Simulation summary

Compound	Symmetry	Case	Functional	Remark	Result	experiment
Ni7Si	Fm-3m, cubic	-	r²SCAN	-	N(E) within ~0.2 eV of EF 0.901 states/eV per atom; electron spin polarization in an energy window around EF -59.69 %; maximum local spin moment 0.802 Bohr magnetons	-
NiAl2	C2/m, monoclinic	+0.75% biaxial strain in the (100) plane	r²SCAN	-	N(E) within ~0.2 eV of EF 0.369 states/eV per atom; total energy per atom referenced to zero strain 1.128 meV/atom; average in-plane stress (σxx + σyy)/2 (tensile > 0) 1.948 GPa	-
Ni4AuIn	C2/m, monoclinic	at 7.5 GPa	vdW-DF-C09	-	N(E) within ~0.2 eV of EF 1.170 states/eV per atom	-
SrCd3Al2	P6/mmm, hexagonal	on the lattice of SrAg3Al2	LDA	-	N(E) within ~0.2 eV of EF 0.322 states/eV per atom	-
PbTe	I4/mmm, tetragonal	-	LDA	-	N(E) within ~0.2 eV of EF 0.170 states/eV per atom; average vF 6.699 10⁵ m/s	-
La2Ni4InSi3	P-4m2, tetragonal	-	TASK	-	N(E) within ~0.2 eV of EF 0.597 states/eV per atom	-
CrMg2AuN	P4/mmm, tetragonal	-	HSE	not the ground state	N(E) within ~0.2 eV of EF 0.231 states/eV per atom; electron spin polarization in an energy window around EF 2.40 %; maximum local spin moment 3.221 Bohr magnetons	-
UPd2Al3	P6/mmm, hexagonal	-	HISS	not the ground state	N(E) within ~0.2 eV of EF 0.307 states/eV per atom; electron spin polarization in an energy window around EF -17.24 %; maximum local spin moment 2.587 Bohr magnetons	ordered moment = 0.85 μB (hexagonal, for U)
AuAg2Sn4	C2/m, monoclinic	-1.5% biaxial strain in the (001) plane	GAM	-	N(E) within ~0.2 eV of EF 0.380 states/eV per atom	-
WMo	Cmm2	+1% biaxial strain in the (001) plane	GGA-PBEsol	-	N(E) within ~0.2 eV of EF 0.568 states/eV per atom; total energy per atom referenced to zero strain 4.391 meV/atom; average in-plane stress (σxx + σyy)/2 (tensile > 0) 4.663 GPa	-
Hf4BP3	Pm-3m, cubic	at 1.5 GPa	LDA (VWN)	-	N(E) within ~0.2 eV of EF 0.366 states/eV per atom	-
La3Mg4Lu	P4/mmm	+2.25% biaxial strain in the (001) plane	r²SCAN	-	N(E) within ~0.2 eV of EF 1.111 states/eV per atom; total energy per atom referenced to zero strain 4.209 meV/atom; average in-plane stress (σxx + σyy)/2 (tensile > 0) 0.858 GPa	-
AmO2	I4_1/amd, tetragonal	-	SCAN+rVV10	doubtful	N(E) within ~0.2 eV of EF 0.920 states/eV per atom; electron spin polarization in an energy window around EF 100 %	-
Fe2PtPdNi4	P4/mmm, tetragonal	-	r²SCAN	-	N(E) within ~0.2 eV of EF 0.565 states/eV per atom; electron spin polarization in an energy window around EF -54.22 %; maximum local spin moment 3.382 Bohr magnetons; orbital contribution to the magnetic moment of the most magnetic element 0.067 Bohr magnetons	-
A15 Cr3Si	-	-	r2SCAN-L	-	N(E) within ~0.2 eV of EF 0.694 states/eV per atom	-
Ba4MgAgSn4	Cm	+4.5% shear strain between [100] and [010]	r²SCAN	-	N(E) within ~0.2 eV of EF 0.401 states/eV per atom; total energy per atom referenced to zero strain 4.638 meV/atom; shear stress σs 0.944 GPa	-
SrMg2Pd	Cmcm, orthorhombic	-	r²SCAN	-	N(E) within ~0.2 eV of EF 0.581 states/eV per atom	-
LaNi4Co	Cmmm, orthorhombic	-	GGA-PBEsol	-	N(E) within ~0.2 eV of EF 1.185 states/eV per atom; electron spin polarization in an energy window around EF -60.33 %; maximum local spin moment 1.335 Bohr magnetons	-
K2TaAlO6	Fm-3m, cubic	-3% uniaxial strain along [001]	HSE	-	N(E) within ~0.2 eV of EF 0.433 states/eV per atom; total energy per atom referenced to zero strain 9.435 meV/atom; axial stress under uniaxial loading (tensile positive) -9.006 GPa	-
LiGaTe2	I4/mcm	-	vdW-DF-cx	-	N(E) within ~0.2 eV of EF 0.094 states/eV per atom	-
CrCu3	I4/mmm	-	GGA-PBEsol	not the ground state	N(E) within ~0.2 eV of EF 0.440 states/eV per atom; electron spin polarization in an energy window around EF 17.16 %; maximum local spin moment 3.225 Bohr magnetons	-
Zr4AuCu	I422, tetragonal	-	LDA	-	N(E) within ~0.2 eV of EF 1.373 states/eV per atom	-
CdCuAs	I4_1md, tetragonal	-	GGA-PBEsol	-	N(E) within ~0.2 eV of EF 0.354 states/eV per atom	-
Hf2SnO	Fdd2, orthorhombic	at 2 GPa	HSE	-	N(E) within ~0.2 eV of EF 0.178 states/eV per atom	-
Zr3SSe2Te3	P3m1, trigonal	on the lattice of Pt3SSe2Te3	SCAN	-	N(E) within ~0.2 eV of EF 0.223 states/eV per atom	-
VFe2Pd6	Fmmm	-3% uniaxial strain along [001]	r²SCAN	doubtful	N(E) within ~0.2 eV of EF 0.674 states/eV per atom; electron spin polarization in an energy window around EF -52.05 %; maximum local spin moment 3.343 Bohr magnetons; total energy per atom referenced to zero strain 4.476 meV/atom; axial stress under uniaxial loading (tensile positive) -2.972 GPa	-
ZrCoGa5	P4/mmm, tetragonal	-	GGA-PBEsol	-	N(E) within ~0.2 eV of EF 0.376 states/eV per atom	-
MnRhAs	P-62m, hexagonal	spins up-up-down	r²SCAN	-	N(E) within ~0.2 eV of EF 0.591 states/eV per atom; electron spin polarization in an energy window around EF -1.42 %; maximum local spin moment 3.996 Bohr magnetons	MnRhAs (P-62m): ordered moment = 3.55 μB (for Mn, roughly, at 6 K, by neutron diffraction)
Zr2CuAsP	P3m1, trigonal	at 10 GPa	r2SCAN+SOC	-	N(E) within ~0.2 eV of EF 0.490 states/eV per atom	-
Ga2NAs	R3m	-	GGA-PBEsol	-	N(E) within ~0.2 eV of EF 0.130 states/eV per atom	-
Fe4TiSi3	P4/mmm, tetragonal	+1% biaxial strain in the (001) plane	AM05	-	N(E) within ~0.2 eV of EF 0.260 states/eV per atom	-
Nb4Al3	I4/mmm, tetragonal	-1.5% biaxial strain in the (001) plane	mTASK	-	N(E) within ~0.2 eV of EF 0.756 states/eV per atom	-